{"compound": "Ca2Ga2GeO7", "space_group": "P2_1, no. 4", "method": "HSE06", "calculated least direct gap [eV]": 5.06}
{"compound": "Cd15ReO8Te8", "space_group": "C2, no. 5", "method": "r2SCANh", "calculated band gap [eV]": 0.00}
{"compound": "pyrochlore Lu2V2O7", "method": "r2SCANh", "calculated band gap [eV]": 1.25}
{"compound": "LuBiS3", "space_group": "R3c, no. 161", "method": "r2SCAN", "shear modulus [GPa]": 24, "Young's modulus [GPa]": 65}
{"compound": "Zr8C4O", "space_group": "P-4m2, no. 115", "method": "r2SCAN", "bulk modulus [GPa]": 168}
{"compound": "Cu2InBS4", "space_group": "I-4, no. 82", "method": "r2SCAN", "energy of the cheapest swap of two unlike atoms [eV]": 0.93}
{"compound": "Ba24Ge7WO40", "space_group": "I-4m2, no. 119", "method": "r2SCANh", "calculated band gap [eV]": 1.21}
{"compound": "YbB12", "space_group": "Fm-3m", "method": "r2SCAN", "elongation of the equilibrium shape": 1, "flatness of the equilibrium shape": 1, "mean surface energy of the equilibrium shape [J/m²]": 2.69, "formation energy of a 5 nm particle [eV per atom]": -0.067, "sphericity of the equilibrium shape": 0.98}
{"compound": "SmThN2", "space_group": "R-3m, no. 166", "method": "r2SCAN", "bulk modulus [GPa]": 168}
{"compound": "La4Pt2I", "space_group": "R-3m, no. 166", "method": "r2SCAN+rVV10", "barrier to sliding [meV/Å²]": 16.00, "barrier to sliding, at the harder gap if there are two [meV/Å²]": 16.00}
{"compound": "orthorhombic HoFeO3", "method": "r2SCAN+rVV10", "density-of-states mass of the electrons [mₑ]": 2.86, "density-of-states mass of the holes [mₑ]": 3.43, "electrons' least distance to the next band, among the states near their edge [eV]": 0.01, "electron mass in the lightest direction [mₑ]": 1.82, "electron mass in the heaviest direction [mₑ]": 5.81, "distance from the electrons' edge to the other spin's [eV]": 0.00}
{"compound": "Sc3ZrO6", "space_group": "P2_1/m, no. 11", "method": "r2SCAN", "volume [Å³/atom]": 11.1}
{"compound": "CrMo7S16", "space_group": "P-6m2, no. 187", "method": "r2SCAN+rVV10", "shear modulus [GPa]": 38, "Young's modulus [GPa]": 93}
{"compound": "Cd3BeSe4", "space_group": "I-42m, no. 121", "method": "derived from a search for surface states (r2SCAN)", "remark": "may differ on a face or cut of like energy", "share of the crystal's semilocal gap that the face keeps [%]": 100}
{"compound": "TlSc4S3", "space_group": "P63/mmc", "method": "r2SCAN", "formation energy [eV/atom]": -1.69}
{"compound": "Hf2HgN", "space_group": "Cmcm, no. 63", "method": "r2SCAN", "elongation of the equilibrium shape": 1.05, "flatness of the equilibrium shape": 1.432, "share of the equilibrium shape on its main form of face [%]": 32, "mean surface energy of the equilibrium shape [J/m²]": 1.48, "formation energy of a 5 nm particle [eV per atom]": -0.844, "sphericity of the equilibrium shape": 0.90}
{"compound": "Sc2Cu3Si", "space_group": "P63/mmc", "method": "r2SCAN", "volume [Å³/atom]": 14.7}
{"compound": "Bi3AsSe3", "space_group": "P2_1/m, no. 11", "method": "r2SCAN", "density [g/cm³]": 7.20, "energy above competing phases [meV/atom]": 50, "cohesive energy [eV/atom]": 2.74}
{"compound": "CoPt4 (1 0 3) surface", "space_group": "I4/mmm, no. 139", "method": "r2SCAN", "surface energy [J/m2]": 1.83}
{"compound": "CaCuGe2O6", "space_group": "C2/c, no. 15", "method": "r2SCAN", "elongation of the equilibrium shape": 1.24, "flatness of the equilibrium shape": 1.17, "share of the equilibrium shape on its main form of face [%]": 34, "mean surface energy of the equilibrium shape [J/m²]": 0.88, "formation energy of a 5 nm particle [eV per atom]": -1.846, "sphericity of the equilibrium shape": 0.91}
{"compound": "Hf7Sn8SiO32", "space_group": "Fmmm, no. 69", "method": "r2SCANh", "calculated band gap with spin-orbit coupling [eV]": 3.97, "density [g/cm³]": 7.94, "energy above competing phases [meV/atom]": 70}
{"compound": "Ta2CSe2 (11-20) surface", "space_group": "P3m1, no. 156", "method": "vdW-DF-cx", "surface energy [J/m2]": 1.68}
{"compound": "CuNbO3F", "space_group": "P-1, no. 2", "method": "r2SCAN+U", "formation energy [eV/atom]": -2.38}
{"compound": "D011 NiAl3", "method": "r2SCAN", "remark": "−2.25 eV and −1.83 eV on other faces", "adsorption energy of F by r2SCAN [eV]": -2.142}
{"compound": "HfVW (0 3 1) surface", "space_group": "Imma, no. 74", "method": "r2SCAN", "surface energy [J/m2]": 2.88}
{"compound": "Li4P2O7", "space_group": "P-1", "observed": "Li4P2O7 (P21/c): volume 10.96 Å³/atom (diffraction)", "method": "r2SCAN", "volume [Å³/atom]": 10.9}
{"compound": "hexagonal Rb3Bi (10-10) surface", "method": "r2SCAN+rVV10", "remark": "may be polar", "surface energy [J/m2]": 0.36}
{"compound": "TaAuBe", "space_group": "Pnma, no. 62", "method": "r2SCAN", "calculated band gap [eV]": 0.00}
{"compound": "ordered GeTe0.8S0.2", "space_group": "Imm2, no. 44", "method": "r2SCAN+rVV10", "formation energy [eV/atom]": -0.04}
{"compound": "Th2Tl (3 1 2) surface", "space_group": "I4/mcm, no. 140", "method": "r2SCAN", "work function [eV]": 3.41}
{"compound": "Fe7Al12 (1 -1 1) surface", "space_group": "P-1, no. 2", "method": "r2SCAN", "surface energy [J/m2]": 1.82}
{"compound": "V7Ga", "space_group": "F4132", "method": "r2SCAN", "remark": "the magnetic order is undecided", "largest atomic moment [μB]": 0.21, "magnetisation [T]": 0.15, "size of the spin polarisation at Fermi level [%]": 24, "lead of parallel spins over the best other order [meV per magnetic atom]": -1.6}